First-principles data

* ZnTe [P42/mnm]: Stillinger-Weber (force field) volume per atom 31.3 Å³ per atom; vs expt.: ZnTe (F-43m): volume = 28.08 Å³/atom (diffraction)
* Zr3Pd4Sb2As2 [I-42m]: MACE-MPA-0 (machine-learned potential) bulk modulus K 81 GPa
* Al3PtTi2 [R-3m]: HSEsol+SOC density of states N(E) averaged over approximately EF ± 0.2 eV 0.520 states/eV per atom
* Ga2Al2N3As [P3m1], -1.2% strain applied along the [0001] axis: PET-OMat-S (machine-learned potential) strain energy per atom 1.294 meV atom⁻¹, uniaxial stress (+ tensile, − compressive) -2.634 GPa
* Al6CuSb2 [P-62m]: PET-OMat-S (machine-learned potential) lowest optical-branch frequency at the BZ center (negative for an imaginary mode) -25.59 cm-1
* Al2Ga2N3Sb [Cm]: DFT-LDA theoretical band gap Eg 0.00 eV
* Mn2CrI6 [C2/m], +1% biaxial strain parallel to (001), zero out-of-plane strain: PBEsol+DMFT largest persistent d-electron local moment in the paramagnet 4.882 Bohr magnetons, instantaneous d-shell moment (maximum over sites) 4.893 Bohr magnetons
* GaAlPAs [P3m1]: DFT (PBEsol) (remark: doubtful) static dielectric constant ε0 12.5
* NaTbTe2 [R-3m]: MACE-MPA-0 (machine-learned potential) (remark: without LO-TO splitting) highest phonon wavenumber at q = 0 (without LO–TO splitting) 155 cm-1
* Na2UBr6 [Fm-3m]: PBEsol+SOC (remark: doubtful) density of states N(E) averaged over approximately EF ± 0.2 eV 0.698 states/eV per atom
* GaSc6LaN8 [C2/m]: r2SCAN meta-GGA mean Ga-site bond distance (CN = 6) 2.252 angstrom
* AuSr2LiO4 [P4/mmm], ε_biax = -2% in the (001) plane: DFT (PBEsol) volume per atom 13.2 Å³ per atom
* Hf11Ru [Immm]: DFT (PBEsol) volume per atom 20.7 Å³ per atom
* CuFe2Sc3 [P4/mmm]: DFT (PBEsol) D_calc 5.640 g/cm^3, mean NN distance 2.660 angstrom, a 3.108 angstrom, average distance from the Sc site to the atoms in its nearest-neighbour shell 2.853 angstrom
* Ni2La3N6 [I4/mmm], at a pressure of 3 GPa: r2SCAN meta-GGA relative change in volume ΔV/V0 -1.740 %
* MnCoBi3 [Cmmm]: PET-OMat-S (machine-learned potential) volume per atom 24.3 Å³ per atom
* Al4Cu2Co [C2/m], ε_biax = +1% in the (001) plane: DFT (PBEsol) theoretical band gap Eg 0.00 eV
* Zn2MnSrBaAs2O2 [I4mm], ε_biax = -0.5% in the (001) plane: HSE06 hybrid DFT largest local magnetic moment (spin contribution) 4.454 Bohr magnetons
* C4H21NO6 [P21/m], at 0.5 GPa: r²SCAN+D3(BJ) (remark: without LO-TO splitting) highest phonon wavenumber at q = 0 (without LO–TO splitting) 3443 cm-1
* AgZrNO [P4/mmm], at 2.5 GPa: HSE06 hybrid DFT density of states N(E) averaged over approximately EF ± 0.2 eV 0.176 states/eV per atom, average vF 7.703 10⁵ m/s
* V2MgO4 [Cmcm], NM calculation: r2SCAN meta-GGA volume per atom 9.0 Å³ per atom; vs expt.: V2MgO4 (Fd-3m): volume = 10.66 Å³/atom (diffraction)
* Ag3PSe4 [Pmn21]: DFT (PBEsol) a 7.848 angstrom, length of lattice vector b 7.268 angstrom, c-axis lattice parameter 6.539 angstrom, D_calc 5.970 g/cm^3, mean NN distance 2.370 angstrom
* HfGeO4 [C2/m]: evGW0@r²SCAN E_onset (α = 10 μm⁻¹) 7.218 eV, optical reflectance for 589 nm light 8.343 %, optical constant n at 589 nm 1.812, Im(ñ) at 589 nm 0.000, optical constant n at 193 nm 2.128, Im(ñ) at 193 nm 0.010
* NiPtFe3Mn3 [P4mm]: r2SCAN meta-GGA volume per atom 13.4 Å³ per atom